Calculated properties

1. orthorhombic H3OF (Pnma, orthorhombic): SevenNet-0+D3(BJ) (machine-learned potential) atomic volume 8 Å^3/atom; vs experiment: volume 8.03 Å³/atom (diffraction)
2. Ga2PAs (Pmn21): PET-OMAD-S (machine-learned potential) atomic volume 21 Å^3/atom
3. orthorhombic ZrScAg5Hg (Amm2, orthorhombic): r²SCAN atomic volume 19 Å^3/atom
4. orthorhombic Bi2O2BrCl (Imma, orthorhombic): MACE-MPA-0+D3(BJ) (machine-learned potential) atomic volume 20 Å^3/atom
5. zinc-blende SiGe (F-43m): GGA-PBE atomic volume 22 Å^3/atom
6. tetragonal Ti4CN (I-4m2, tetragonal): GGA-PBEsol atomic volume 13 Å^3/atom
7. rhombohedral NbSiC2 (R3m, rhombohedral): r²SCAN atomic volume 12 Å^3/atom
8. monoclinic WHfSe4 (Cm, monoclinic): r2SCAN+D3(BJ) atomic volume 22 Å^3/atom